First-principles data

- Zr2CoNi (P21/m), (001) plane strained biaxially by -1%: DFT (r2SCAN) lattice constant a 5.174 Å, lattice constant b 3.993 Å, lattice constant c 6.548 Å, density 7.712 g/cm³, mean distance to the nearest neighbour 2.614 Å, shortest distance from Co to its first shell of neighbours 2.603 Å
- AlB5Sb5As (Pm): DFT (r2SCAN) lowest optical phonon at the zone centre (negative if imaginary) 77.55 cm⁻¹
- monoclinic H2CdO2, (001) plane strained biaxially by +2%: hybrid DFT (HSE06) computed smallest direct gap 3.532 eV
- ordered Al0.8Ga0.2P0.2As0.8 (R3m): DFT-PBEsol hole mass (harmonic mean over directions) 0.206 m_e
- TiRu5 (P-62m): DFT (r2SCAN) density 11.06 g/cm³, mean distance to the nearest neighbour 2.665 Å, lattice constant a 4.713 Å, lattice constant c 4.317 Å, mean distance from the Ti site to its 12 nearest neighbours 2.705 Å
- Ba2Sr2P2O (I4/mmm), +2% biaxial strain in the (001) plane: evGW0@r2SCAN computed band gap 1.50 eV
- Y2PTe (R-3m): DFT-PBEsol formation energy -1.64 eV per atom
- MoSi2-type Zr2Pd (I4/mmm), +1.5% shear strain between [110] and [001]: DFT (r2SCAN) lowest optical phonon at the zone centre (negative if imaginary) 113.7 cm⁻¹
- GaSb, (001) plane strained biaxially by +2%: optB86b-vdW (remark: without LO-TO splitting) highest zone-center phonon frequency 210 cm⁻¹ [measured: GaSb (F-43m): highest zone-centre phonon = 226 cm⁻¹ (by Raman scattering, on a bulk sample)]
- LaCu (Pnma): DFT-PBEsol bulk modulus 55 GPa
- ScCo3Al2 (P4/mmm): hybrid DFT (HSE06) formation energy -0.32 eV per atom
- ThTlInF6 (P-6), +3% biaxial strain in the (0001) plane: DFT (r2SCAN) volume 18.2 Å³ per atom